First-principles data

r2SCAN run on Li2CrPaSe4 (P2/m, no. 10) finished: volume = 21.7 Å³ per atom
r2SCAN run on La5Ag4Zn (P4/mmm, no. 123) finished: volume = 27.5 Å³ per atom
r2SCAN run on Hf4GeC2P (P-6m2, no. 187) finished: volume = 15.5 Å³ per atom
r2SCAN run on Hf6MnSe2 (P-62m, no. 189) finished: volume = 18.9 Å³ per atom
r2SCAN run on AgRuO4F (C2/m, no. 12) finished: volume = 16.9 Å³ per atom
r2SCAN run on Zr11Co4Al9 (Cmmm, no. 65) finished: volume = 18.0 Å³ per atom
r2SCAN run on Ti4C2ON (R-3m, no. 166) finished: volume = 9.9 Å³ per atom
r2SCAN run on Rb3YNb2O8 (P-3m1, no. 164) finished: volume = 18.7 Å³ per atom
r2SCAN run on Ca3Au4Al7 (C2/m) finished: volume = 19.5 Å³ per atom
r2SCAN run on LaSc2O2N (P-3m1, no. 164) finished: volume = 12.9 Å³ per atom
r2SCAN+rVV10 run on Ba5Ti2As6 (Pbam, no. 55) finished: volume = 31.8 Å³ per atom
r2SCAN run on La2Ni3Si2 (P2_1/c, no. 14) finished: volume = 18.6 Å³ per atom [measured: volume = 18.65 Å³/atom (293 K, diffraction)]